First-principles data

Calculations on K2TiN2 (P-3m1) with rev-vdW-DF2 yield a mean atomic volume of 18.2 Å³/atom.
Calculations on Ti7W6 (R-3m) with rVV10 yield a near-Fermi-level density of states (DOS, window half-width ≈ 0.4 eV) of 1.153 states/eV per atom.
With DFT-PBEsol, we obtain for HfIrCu (Cmcm) an E_form of -0.60 eV per atom.
Calculations on VW8 (I4/mmm) with DFT (r2SCAN) yield a near-Fermi-level density of states (DOS, window half-width ≈ 0.2 eV) of 0.368 states/eV per atom.
With hybrid DFT (HSE06), we obtain for CsPbBr3 (P4/mbm) a mean atomic volume of 41.3 Å³/atom. In experiments on CsPbBr3 (Pnma), the volume is 39.66 Å³/atom (293 K, diffraction).
Calculations on Sr2RhCoSi2 (P-4m2) with SCAN yield a near-Fermi-level density of states (DOS, window half-width ≈ 0.2 eV) of 0.480 states/eV per atom.
With DFT (LDA), we obtain for In5GaP3As3 (Cm) an E_form of -0.23 eV per atom.
With hybrid DFT (HSE06), we obtain for monoclinic copper germanium sulphide (Cc) (-2% biaxial strain parallel to (100)) a lattice constant a of 6.514 Å, a lattice parameter b of 11.10 Å, a c lattice constant of 6.307 Å, a volumetric mass density of 4.533 g/cm^3, a mean NN distance of 2.228 Å and a distance from germanium to the closest atom in its first coordination shell of 2.175 Å. As measured, Cu2GeS3 (Cc) has a = 5.3 Å (on the paper's own axes). As measured, unstrained Cu2GeS3 (Cc) has a density of 4.36 g/cm³.